DFT results

formula  space group  case  functional  remark  result  lab value
MgRuNiGa  F$\bar{4}$3m  (110) surface, 4.2 Å film  HSE06 hybrid DFT  -  calculated VBM–CBM gap 0.00 eV  -
Mg$_3$PtAl$_3$Ge$_2$  P$\bar{6}$2m  (10$\bar{1}$0) surface, 11.7 Å film  HSE06 hybrid DFT  -  DOS within ~0.2 eV of E$_F$ 0.158 states/eV per atom  -
Ni$_{15}$SiAl$_{16}$  Fm$\bar{3}$m  -  DFT-LDA  -  DOS within ~0.4 eV of E$_F$ 0.363 states/eV per atom  -
Ba3ZrTi2O9  Amm2  neutral Zr interstitial, 30-atom cell  DFT (PBEsol)  doubtful: the moment doesn't fit the electron count, so bands are partly filled on this k-mesh  total spin magnetic moment of the cell 1.381 μ_B; maximum site-projected spin moment 0.200 μ_B  -
ZnPo  F$\bar{4}$3m  neutral interstitial zinc, 32-atom cell, Zn-rich  r2SCAN meta-GGA  doubtful  defect formation enthalpy ΔH$_f$ 1.68 eV  -
TaW3S4Se4  Cm  -  vdW-DF-C09  -  DOS within ~0.4 eV of E$_F$ 0.270 states/eV per atom  -
Zn$_2$NBr  Pna2$_1$  phosphorus-for-nitrogen substitution, 1 in 8  r2SCAN meta-GGA  -  calculated maximum bandgap in the neighbourhood of the Fermi energy 2.081 eV; calculated gap between the highest occupied and lowest unoccupied levels 2.081 eV  undoped Zn2NBr (Pna21): band gap = 3.28 eV
Sc$_6$N$_5$  C2/m  neutral nitrogen-site vacancy (site 1 of 3), 33-atom cell, Sc-rich  DFT (PBEsol)  -  defect formation enthalpy ΔH$_f$ 0.22 eV  -
YNi$_2$Sb$_2$  P4/nmm  -  HSE06 hybrid DFT  -  calculated VBM–CBM gap 0.00 eV  -
Sc$_5$RhIn$_4$  P4/mmm  -  DFT-LDA  doubtful  DOS within ~0.2 eV of E$_F$ 0.846 states/eV per atom  -
TiPtGa  P63/mmc  (11-20) surface, 6.5 Å film  PET-MAD-S 1.6 (machine-learned potential)  -  surface energy 2.04 J m-2  -
GeSiC  I4$_1$md  (110) surface, 3.6 Å film  mBEEF  -  DOS within ~0.4 eV of E$_F$ 0.387 states/eV per atom  -